SrPt2CuGa [I-4m2], Pd replacing Cu (Pd_Cu), 1 in 5 | PBEsol | near-Fermi-level density of states (DOS, window half-width ≈ 0.4 eV): 0.438 states/eV per atom
RbO8 [P4/mmm], neutral O self-interstitial (O_i), 36-atom cell, O-rich | HSE06+D3(BJ) (remark: doubtful: it includes the strain energy of another functional's geometry) | defect formation enthalpy ΔHf: 2.80 eV
MnPdPt3Zn3 [Pmmm] | PET-OMat-S (machine-learned potential) | polycrystalline transverse sound velocity: 2.123 km/s | elastic Debye temperature θD: 289.5 K
cubic BAs [F-43m] | PBEsol | mean atomic volume: 13.6 Å³ per atom; vs experiment: volume 13.63 Å³/atom (diffraction)
YHfN2 [R-3m] | optB88-vdW (remark: doubtful: it includes the strain energy of another functional's geometry) | formation energy: -2.13 eV per atom
ordered Ta0.5Nb0.5Ru2Rh [Pmm2], neutral Nb monovacancy (V_Nb), 32-atom cell, from the pure elements | PBEsol | defect formation enthalpy ΔHf: 4.75 eV
Ga2TeS [P63mc], sheet, 1 layer | r²SCAN+D3(BJ) | formation energy: -0.49 eV per atom
rhombohedral perovskite BiAlO3, Te replacing Al (Te_Al), 1 in 8 | HSE06 | substitution energy: 9.90 eV
NbWS2Se2 [P3m1], neutral W self-interstitial (W_i), 48-atom cell | HSE06 | near-Fermi-level density of states (DOS, window half-width ≈ 0.4 eV): 0.346 states/eV per atom
LaRuIn4, (001) film, about 15 Å thick (on the ordered crystal's own axes), with Sn for the outermost In | r2SCAN | vacuum work function: 3.30 eV
(1 0 0) ordered ZnSe0.2Te0.8 surface [I-4m2], 6.4 Å film | HISS | CBM depth below vacuum: 3.37 eV
(0001) Rh3Ga2Al2 surface [R-3m], 6.7 Å film | GAM | vacuum work function: 4.30 eV
BaCu2Si [P63/mmc] | MACE-MPA-0 (machine-learned potential) | lowest zone-centre optic mode frequency (negative when imaginary): 39.32 1/cm
Ta3MoSi2C6 [P3m1] | r2SCAN | near-Fermi-level density of states (DOS, window half-width ≈ 0.4 eV): 0.366 states/eV per atom
MgAlInSnO6 [R3] | PBEsol | electron effective mass m*: 0.26 m0
Rh5Pd [P4/mmm] | r2SCAN | lattice parameter a: 2.698 Å | lattice parameter c: 11.48 Å | theoretical density: 12.35 g cm⁻³ | mean nearest-neighbour distance: 2.671 Å | shortest interatomic distance: 2.660 Å
Sr3PbCu2O6 [C2] | r2SCAN | mean atomic volume: 14.6 Å³ per atom
(1 1 1) NpH2 surface [Fm-3m], 11.8 Å film | PBEsol+SOC (remark: not the ground state) | vacuum work function: 3.31 eV
LaBiRu2O6 [R3], neutral Ru monovacancy (V_Ru) (site 2 of 2), 30-atom cell | r2SCAN (remark: doubtful: the average over energy may be far from the value at the Fermi level itself, and can even change the other way) | near-Fermi-level density of states (DOS, window half-width ≈ 0.4 eV): 0.697 states/eV per atom
GeSi5 [P2/c], neutral Si-on-Ge antisite, 48-atom cell | LAK | computed largest Eg near the Fermi energy: 1.116 eV | computed HOMO-LUMO gap: 1.116 eV
YWN3 [Pm], Si substituting for N (site 2 of 3), 1 in 21 | HSE06 (remark: doubtful: it includes the strain energy of another functional's geometry) | substitution energy: 3.05 eV
Nb2Te3 [P21/m] | r²SCAN+D3(BJ)-ATM | near-Fermi-level density of states (DOS, window half-width ≈ 0.2 eV): 0.461 states/eV per atom
Gd4MnFe3Si4 [I-42m] | MACE-MPA-0 (machine-learned potential) | Hill-averaged shear modulus GH: 48.34 GPa | modulus of elasticity (Hill average): 121.5 GPa | maximum zone-centre vibrational frequency of the computational cell: 353.0 1/cm | enthalpy of mixing ΔH_mix from the P4/nmm end members GdMnSi and GdFeSi: 4.190 meV/atom | νH: 0.257 | longitudinal wave velocity of the polycrystalline aggregate: 4.483 km/s
Ge2Si5C [Cm], (010) surface, 7.3 Å film | HSE06 | CBM depth below vacuum: 4.20 eV
MgCuP [P63/mmc] | HSE03 | C33: 108.6 GPa | C44: 15.67 GPa | νH: 0.354
InSiTe3 [P-31m], isolated sheet, 3 layers | HSE06+D3 | mean nearest-neighbour distance: 2.561 Å | distance between the outermost atomic planes: 18.30 Å | average interlayer distance d: 7.264 Å
(1 1 0) CaMoO4 surface [I41/amd], 5.2 Å film | r²SCAN+rVV10 | valence band maximum below the vacuum level: 7.93 eV
(1 0 0) ordered Cd0.2Hg0.4Zn0.4Te surface [C2], 5.0 Å film | HSE06 | computed smallest direct gap: 2.840 eV
AgCdHgAlTe4 [I-4] | HSE06 | computed Eg: 1.36 eV
(0 1 0) Zr4ZnIn surface [C2/m], 7.8 Å film | r2SCAN | vacuum work function: 3.41 eV
Au5Sn2Sb2 [C2/m], neutral Sn on the Sb site (Sn_Sb), 27-atom cell | HISS | near-Fermi-level density of states (DOS, window half-width ≈ 0.4 eV): 0.308 states/eV per atom
1T-TaS2 [P-3m1] | HSE06+D3(BJ) | near-Fermi-level density of states (DOS, window half-width ≈ 0.4 eV): 0.349 states/eV per atom